Simulation summary

With GGA-PBEsol, we obtain for trigonal CdGe2Te3 (space group P-3m1) (remark: doubtful) an electronic density of states near the Fermi level (within about 0.2 eV) of 0.117 states/eV per atom.
Calculations on tetragonal Ba2TiSnO6 (space group P4/mmm) (-2.4% biaxial strain in the (100) plane) with GGA-PBE yield a computed direct band gap of 2.068 eV.
Calculations on a two-dimensional crystal of ordered WS1.5Se0.5 (+1.5% uniaxial strain along a shortest lattice vector, other dimensions held) with GFN1-xTB (tight binding) yield a computed VBM–CBM gap of 2.01 eV.
With GGA-PBE, we obtain for β-tantalum metal (space group P42/mnm) an electronic density of states near the Fermi level (within about 0.4 eV) of 0.856 states/eV per atom.
With PET-OMat-S (machine-learned potential), we obtain for RhPtAl2 (space group C2/m) (remark: without LO-TO splitting) an ω_max(Γ) of 320 1/cm.
With r²SCAN, we obtain for layered perovskite Sr2MoO4 (space group I4/mmm) (at 12 GPa) a computed VBM–CBM gap of 0.00 eV. Measurements on Sr2MoO4 (I4/mmm) at ambient pressure find a band gap of 0 eV (a metal, no gap).
With HSEsol, we obtain for B2NP (space group P3m1) a computed VBM–CBM gap of 1.13 eV.
Calculations on Li2TaSbO6 (space group R3) with GGA-PBE yield a C13 of 92.03 GPa, a C33 of 280.3 GPa, a C44 of 119.0 GPa, a Poisson's ratio ν_H in the Hill approximation of 0.203, a polycrystalline longitudinal elastic wave velocity v_l of 6.553 km s⁻¹ and a polycrystalline shear wave velocity of 3.999 km s⁻¹.
With r²SCAN, we obtain for cubic CoAg (space group Pm-3m) a volume per atom of 14.5 Å3/atom.
With LDA, we obtain for monoclinic InGaAlAs3 (space group Cm) (Cm order with 71% unlike pairs) a cell length a of 13.49 Å, a lattice constant b of 4.072 Å, a unit-cell parameter c of 5.763 Å, a density of 5.059 g/cm³ and an average distance from each atom to its closest neighbor of 2.459 Å.
With GGA-PBE, we obtain for orthorhombic NiSi (nickel monosilicide) (space group Pmmn) (+0.5% uniaxial strain along [010]) an electronic density of states near the Fermi level (within about 0.2 eV) of 0.277 states/eV per atom and a mean Fermi speed of 5.796 10⁵ m/s.
With GFN1-xTB (tight binding), we obtain for GeBi2Te4 (space group I-4m2) a volume per atom of 29.2 Å3/atom. Experiment gives GeBi2Te4 (R-3m) a volume of 29.61 Å³/atom (diffraction).
With PBE+D3(BJ), we obtain for hexagonal La5Pb3Cl (space group P63/mcm) (remark: doubtful: it includes the strain energy of another functional's geometry) a ΔH_f of -0.98 eV/atom.
Calculations on monoclinic Ge2Bi2SeTe4 (space group Cm) with r²SCAN yield a density of 6.501 g/cm³, an average distance from each atom to its closest neighbor of 2.800 Å, a cell length a of 13.72 Å, a lattice constant b of 6.053 Å, a unit-cell parameter c of 9.684 Å and an interaxial angle β in the conventional cell of 133.0 deg.
Calculations on orthorhombic WTiSi2 (space group Pmc21) (+0.75% uniaxial strain along [010]) with r²SCAN yield a cell length a of 3.892 Å, a lattice constant b of 4.866 Å, a unit-cell parameter c of 6.056 Å, a density of 8.335 g/cm³, an average distance from each atom to its closest neighbor of 2.487 Å and a shortest center-to-vertex distance in the W coordination polyhedron of 2.529 Å.
With GGA-PBEsol, we obtain for MnFeB8 (space group P2/m) a net magnetization of 0.05 μB per atom.
With PET-OMAD-S (machine-learned potential), we obtain for orthorhombic In2GaP3 (space group Imm2) (-1.6% uniaxial strain along [010]) a lowest zone-center optical phonon frequency (negative if imaginary) of 63.14 1/cm.
With GGA-PBE, we obtain for Li3Ag3PAs (space group P3m1) (+1% uniaxial strain along [0001]) a computed VBM–CBM gap of 0.00 eV.
With PW91, we obtain for CaMnSe2 (space group I41/amd) a maximum spin magnetic moment on a single atom of 4.372 μ_B.
Calculations on orthorhombic MnVS4 (space group Cmmm) with r²SCAN (remark: doubtful: it includes the strain energy of another functional's geometry) yield a ΔH_f of -0.65 eV/atom.
With GGA-PBE, we obtain for trigonal ZrSi4C5 (space group P3m1) (remark: doubtful: it includes the strain energy of another functional's geometry) a ΔH_f of -0.13 eV/atom.
Calculations on A15 Nb3Sb (-3.6% biaxial strain in the (001) plane) with CHGNet 0.3.0 (machine-learned potential) (remark: without LO-TO splitting) yield an ω_max(Γ) of 198 1/cm. Experiment gives unstrained Nb3Sb (Pm-3n) a highest zone-centre phonon of 257 cm⁻¹ (single crystal, 283 K, Raman scattering).
With GGA-PBEsol, we obtain for Na2Zn2CSe (space group P4mm) (-1.5% uniaxial strain along [110]) a mean ε_trans of 0.355 %.
With LDA, we obtain for monoclinic SnMgO2 (space group Pm) (at 16 GPa) a computed VBM–CBM gap of 0.56 eV.
Calculations on Ag6TiV2F18 (space group P1) with PBE+U yield a maximum spin magnetic moment on a single atom of 1.010 μ_B.
Calculations on BaB6 (space group Pm-3m) (+3% biaxial strain in the (111) plane) with r²SCAN yield a volume per atom of 11.6 Å3/atom. Experiment gives unstrained BaB6 (Pm-3m) a volume of 11.11 Å³/atom (diffraction).
Calculations on rhombohedral ordered Ga0.5Al0.5Sb (space group R3m) with PET-OMat-S (machine-learned potential) yield a volume per atom of 30.1 Å3/atom.
Calculations on trigonal NbSi4C3Ge2 (space group P3m1) with GFN1-xTB (tight binding) (remark: without LO-TO splitting) yield an ω_max(Γ) of 755 1/cm.
With GGA-PBEsol, we obtain for tetragonal CeAg2Ga2 (space group I4/mmm) (remark: doubtful) an electronic density of states near the Fermi level (within about 0.2 eV) of 1.659 states/eV per atom and a DOS spin polarization near E_F of 52.57 %.
With PET-OMAD-S (machine-learned potential), we obtain for monoclinic MgCdZn2O4 (space group Pm) a volume per atom of 12.8 Å3/atom.
With GGA-PBE, we obtain for trigonal HgCd2S2Se (space group P3m1) (remark: doubtful: the gap is so narrow that the bands may be inverted) a harmonic average of the effective mass of holes over crystal directions of 0.090 m_0.
With HSE, we obtain for trigonal ScGaAlN3 (space group P3m1) a computed VBM–CBM gap of 3.73 eV.